Calculated properties

We ran SCAN on ZrTi3S8 in R-3m (remark: doubtful: it includes the strain energy of another functional's geometry) and found that its formation energy from the elements is -1.6 eV/atom.

When FeTiNb in #74 is calculated with GGA-PBEsol, the formation energy from the elements is -0.2 eV/atom.

When Sr$_{5}$Sb$_{2}$OTe in #123 is calculated with r²SCAN, the formation energy from the elements is -1.8 eV/atom.

We ran MS-B86bl on Zr3Ir6FeCo2 in C2/m (remark: not the ground state; doubtful: it includes the strain energy of another functional's geometry) and found that its formation energy from the elements is -0.5 eV/atom.

We ran GGA-PBEsol on NbLaSr$_{2}$O$_{6}$ in #12 and found that its formation energy from the elements is -3.1 eV/atom.

When In$_{4}$SiGe$_{3}$O$_{14}$ in #1 is calculated with r2SCAN+D3(BJ) (remark: doubtful: the cell isn't fully relaxed), the formation energy from the elements is -2.0 eV/atom.

In the lab, NiHf (Cmcm) shows a formation enthalpy of -96.6 kJ/mol (298 K, direct synthesis calorimetry). When NiHf in #129 is calculated with MACE-MPA-0 (machine-learned potential), the formation energy from the elements is -0.4 eV/atom.

We ran RPA@r2SCAN on NiCaGeSi$_{2}$ in #107 and found that its formation energy from the elements is -0.4 eV/atom.

When GaNaSe$_{2}$ in #166 is calculated with MS2 (remark: doubtful: it includes the strain energy of another functional's geometry), the formation energy from the elements is -0.8 eV/atom.

We ran MS-B86bl on BiInK$_{2}$IBr$_{5}$ in #1 (remark: doubtful: it includes the strain energy of another functional's geometry) and found that its formation energy from the elements is -1.1 eV/atom.

When MgIn2Se4 in I-42m is calculated with r²SCAN, the formation energy from the elements is -0.9 eV/atom.

When GaFe$_{2}$Ge in #225 is calculated with GGA-PBEsol, the formation energy from the elements is -0.1 eV/atom.

We ran r2SCAN+rVV10 on barytocalcite BaC2CaO6 and found that its formation energy from the elements is -2.5 eV/atom.

When Ga$_{5}$N$_{2}$As$_{3}$ in #119 is calculated with r²SCAN, the formation energy from the elements is -0.3 eV/atom.

When Ti6NbMo2Ni3 in Cmmm is calculated with r²SCAN, the formation energy from the elements is -0.2 eV/atom.

We ran GGA-PBEsol on AlLaSi in #109 and found that its formation energy from the elements is -0.7 eV/atom.

We ran r²SCAN on NbBiPb$_{2}$O$_{6}$ in #123 and found that its formation energy from the elements is -1.6 eV/atom.

When CuNiP$_{2}$ in #164 is calculated with HSE, the formation energy from the elements is -0.2 eV/atom.

We ran GGA-PBEsol on In$_{3}$KBr$_{4}$ in #65 and found that its formation energy from the elements is -1.0 eV/atom.

When Al$_{2}$Ni in #71 is calculated with r²SCAN, the formation energy from the elements is -0.4 eV/atom.

We ran HSE on RuBaF$_{6}$ in #166 (remark: doubtful: it includes the strain energy of another functional's geometry) and found that its formation energy from the elements is -2.8 eV/atom.

We ran r2SCAN+SOC on ordered Ba$_{0.2}$Sr$_{0.8}$ in #166 and found that its formation energy from the elements is 0.0 eV/atom.

We ran WC on Li2HgSe in Fm-3m and found that its formation energy from the elements is -0.7 eV/atom.

When InB3P2Sb2 in P-4m2 is calculated with PET-OMat-S (machine-learned potential), the formation energy from the elements is 0.2 eV/atom.

When Pt$_{2}$Sn$_{2}$S$_{7}$Te in #8 is calculated with r2SCAN+D3(BJ), the formation energy from the elements is -0.5 eV/atom.

When Cd$_{3}$SeTe$_{2}$ in #71 is calculated with DFT-LDA (remark: doubtful: it includes the strain energy of another functional's geometry), the formation energy from the elements is -0.3 eV/atom.

When ordered GeS$_{0.2}$Te$_{0.8}$ in #166 is calculated with r²SCAN, the formation energy from the elements is 0.0 eV/atom.

We ran r²SCAN on Al$_{3}$Cu$_{2}$PtZr$_{3}$ in #189 and found that its formation energy from the elements is -0.7 eV/atom.

When Ga$_{2}$In$_{2}$AsSb$_{3}$ in #25 is calculated with r2SCAN+D4+SOC (remark: doubtful: it includes the strain energy of another functional's geometry), the formation energy from the elements is -0.2 eV/atom.

When ordered InAs$_{0.25}$Sb$_{0.75}$ in #160 is calculated with TPSS (remark: doubtful: it includes the strain energy of another functional's geometry), the formation energy from the elements is -0.1 eV/atom.

We ran GGA-PBEsol on GaIn$_{3}$BNP$_{4}$ in #8 and found that its formation energy from the elements is -0.1 eV/atom.

When ordered Sr$_{2}$Zn$_{0.5}$Mg$_{0.5}$ in #123 is calculated with SG4, the formation energy from the elements is -0.1 eV/atom.